Computed values

Compound  Space group  System  Functional  Result  observed
tetragonal TiNb3Ru4  P4/mmm, No. 123  -  PBEsol  electronic density of states near the Fermi level (within about 0.2 eV) 1.130 states/eV per atom  -
orthorhombic NaMgVO4  Cmcm, No. 63  -  PBE+U  enthalpy of formation -2.6 eV atom⁻¹  -
4H-carbon  -  -0.8% axial strain in the [0001] direction  PET-OMat-S (machine-learned potential)  average volume per atom 6 Å³/atom  unstrained C (Fd-3m): volume 5.67 Å³/atom (293 K, diffraction)
hexagonal TiMoN2  P-6, No. 174  (0001) plane strained biaxially by +3%  WC  electronic density of states near the Fermi level (within about 0.4 eV) 0.194 states/eV per atom  -
Co6HfZr2Si6  C2/m  +3% biaxial strain in the (100) plane  PBE  average volume per atom 14 Å³/atom  -
cubic W3Cr3B  Fd-3m, No. 227  -  PBE  enthalpy of formation 0.0 eV atom⁻¹  -
orthorhombic BaMgTi2O6  Amm2, No. 38  -  PBE  calculated Eg 2.8 eV  -
tetragonal CoNi3Si8  P4/mmm, No. 123  (001) plane strained biaxially by +2%  TPSS  electronic density of states near the Fermi level (within about 0.4 eV) 0.221 states/eV per atom  -